DFT results

Formula & Symmetry & Case & Theory & Calculated largest energy gap near the Fermi level [eV] & Calculated electronic gap between occupied and empty levels [eV] & measured \\
\hline
ZnSiO3 & Imm2 & - & GGA-PBE & 2.302 & 2.302 & - \\
TiO2-II & Pbcn & Pd substituting for Ti, 1 in 8 & HSEsol & 2.662 & 2.662 & TiO2 (Pbcn): band gap = 3.18 eV (powder, nanostructure, valence-loss EELS and UV-VIS diffuse reflectance) \\
Ta2NbVO10 & Pm & N substituting for O (site 9 of 10), 5% N & GGA-PBE & 1.069 & 1.069 & - \\
sphalerite (zinc monosulfide) & - & - & HSE06@PBE & 3.140 & 3.140 & band gap = 3.54 eV (β, 300 K) \\